Computed values

PBE gives a neutral native Mn interstitial (Mnᵢ) in trigonal MnAs₂O₆ in P3̄1m (27-atom host supercell) a greatest distance moved by any host atom of 0.344 angstrom.
PBEsol gives Ge incorporated on the As sublattice (GeAs) in cubic Nb₆AlAs in Pm3̄ (substituted fraction x = 1/4) a density of states within about 0.4 eV of the Fermi energy of 1.025 states/eV per atom.
Experiment gives MnP (Pnma) an ordered moment of 1.3 μB (for Mn). PBE gives orthorhombic manganese phosphide in Pnma a density of states within about 0.2 eV of the Fermi energy of 0.504 states/eV per atom, a spin polarisation in the vicinity of the Fermi level of -49.62 % and a highest spin magnetic moment among all atomic sites of 1.550 μ_B.
PBE+D3(BJ) gives a sheet of GeSSe in P3m1 (4 layers) a cleaving energy of 0.39 J/m².
PBE+D3(BJ) predicts that the (112̄0) face of trigonal InGa₂PAs₂ in P3m1 (8.1 Å thick) (remark: doubtful: it includes the strain energy of another functional's geometry) has a surface energy σ of 0.70 J/m².
LDA gives the (11-20) surface of Al2NP in R-3m (4.7 Å film) a density of states within about 0.2 eV of the Fermi energy of 0.317 states/eV per atom.
rev-vdW-DF2 gives monoclinic HfTiSe₂Te₂ in Pm a density of states within about 0.2 eV of the Fermi energy of 0.331 states/eV per atom.
PBEsol gives a neutral N vacancy in ZrN in P63/mmc (36-atom cell, N-rich) a ΔEf of 3.61 eV.
PBE predicts that Ga substituting for Fe in FeCoNi in I4mm (1 in 9) has a density of states within about 0.4 eV of the Fermi energy of 1.074 states/eV per atom, a spin polarisation in the vicinity of the Fermi level of -59.21 %, a net spin magnetisation per cell of 40.42 μ_B and a highest spin magnetic moment among all atomic sites of 2.598 μ_B.
PBE predicts that a neutral Ge vacancy defect (VGe) in tetragonal GeSi₂N₄ in I4̄2d (28-atom host supercell) has a net spin magnetisation per cell of 4 μ_B and a highest spin magnetic moment among all atomic sites of 0.703 μ_B.
PBE0 predicts that monoclinic ordered Ga₀.₂Al₀.₈P in Cm has a calculated max. energy gap near EF of 2.976 eV and a calculated energy gap between occupied and unoccupied states of 2.976 eV.
PBEsol gives Al incorporated on the Si sublattice (AlSi) (5-fold site) in tetragonal ThCoSi₃ in I4mm (substituted fraction x = 1/15) a density of states within about 0.4 eV of the Fermi energy of 0.402 states/eV per atom.
Experiment gives Au (Fm-3m) a mean surface energy of 1.41 J/m² (near melting point). PET-OMat-S (machine-learned potential) gives the (101̄0) face of hcp gold in P6₃/mmc (10.1 Å thick) a surface energy σ of 0.65 J/m².
Measurements on Ga2O3 (C2/m) find a formation enthalpy of -1080 kJ/mol, or -2.24 eV/atom (298 K). r2SCAN+D4 gives corundum-type gallia (remark: doubtful: it includes the strain energy of another functional's geometry) a formation enthalpy of -2.11 eV per atom.
HSEsol gives the (010) face of orthorhombic thallium metavanadate in Pbcm (21.9 Å thick) an E_vac − E_CBM of 3.93 eV.
Experimentally, undoped ZrO2 (tetragonal, P42/nmc) has a band gap of 5.8 eV. HSE06@PBE gives Hf substituting for Zr in ZrO2 in P42/nmc (1 in 8) a calculated max. energy gap near EF of 6.128 eV and a calculated energy gap between occupied and unoccupied states of 6.128 eV.
In experiments on GeZrO4 (I41/a), the volume is 10.41 Å³/atom (diffraction). SevenNet-0 (machine-learned potential) gives tetragonal GeZrO₄ in P4/nbm a V/N of 10.7 Å³/atom.
PBE predicts that the (010) surface of WIrO4 in Cmmm (10.1 Å film) has a surface energy σ of 0.85 J/m².
PET-OMat-S (machine-learned potential) predicts that Na3InCo2O6 in C2/m has an isotropic shear modulus μ (Hill approximation) of 66.46 GPa, a VRH Young's modulus of 164.9 GPa, a highest phonon frequency at q = 0 for the cell used in the calculation of 539.9 cm⁻¹, a NaCoO₂–NaInO₂ mixing energy (R3̄m endmembers as reference) of 58.23 meV/atom, a Poisson's ratio (Voigt–Reuss–Hill average) of 0.241 and a longitudinal sound velocity vl (polycrystalline) of 6.171 km/s.
r2SCAN predicts that a two-dimensional structure of 1T-platinum diselenide (5-layer slab) (remark: doubtful) has a density of states within about 0.2 eV of the Fermi energy of 0.145 states/eV per atom.
rev-vdW-DF2 predicts that a two-dimensional structure of hexagonal tungsten disulphide in P6₃/mmc (2-layer slab) has an electron band mass of 0.60 mₑ.
PBE gives the (010) surface of IrCoSi2 in Pmc21 (18.6 Å film) (remark: doubtful) a density of states within about 0.2 eV of the Fermi energy of 0.375 states/eV per atom.
r2SCAN predicts that rhombohedral V₆BiSb₃ in R3m has a V/N of 18.0 Å³/atom.
PBEsol gives a two-dimensional structure of ordered W₀.₅Mo₀.₅Se₂ an E_vac − E_VBM of 5.05 eV.
r2SCAN gives B incorporated on the C sublattice (BC) in beta-pearl ash (25% B-doped) a net spin magnetisation per cell of 1 μ_B and a highest spin magnetic moment among all atomic sites of 0.221 μ_B.
LDA gives monoclinic VSn₄S₁₀ in C2/m (remark: doubtful: it includes the strain energy of another functional's geometry) a formation enthalpy of -0.58 eV per atom.
In experiments on SiO2 (amorphous), the electron affinity is 0.9 eV (300 K, approximate). LDA predicts that the (0001) face of alpha-quartz silicon dioxide in P3₂21 (9.1 Å thick) has an E_vac − E_CBM of 4.87 eV.
PET-OMat-S (machine-learned potential) predicts that the (10-10) surface of NiAl in R-3m (3.9 Å film) has a surface energy σ of 1.51 J/m².
r2SCAN predicts that the (001) face of monoclinic CoAl₆ in C2/m (19.0 Å thick) has a work function Φ of 4.05 eV.
PBEsol predicts that hexagonal K₃Mo₂O₇I in P6₃/mmc has a formation enthalpy of -2.05 eV per atom.
PBE predicts that orthorhombic ScBi₃O₄Se₂ in Amm2 has a crystal density of 8.126 g/cm^3, a nearest-neighbor distance averaged over all atoms of 2.388 angstrom, a unit-cell edge length a of 5.464 angstrom, a b lattice parameter of 5.462 angstrom, a unit-cell parameter c of 12.24 angstrom and a mean separation ⟨d⟩ between bismuth and its 4 closest neighbors of 2.341 angstrom.
rev-vdW-DF2 predicts that the (100) face of orthorhombic CsCNS in Pnma (11.9 Å thick) has an E_vac − E_CBM of 1.61 eV.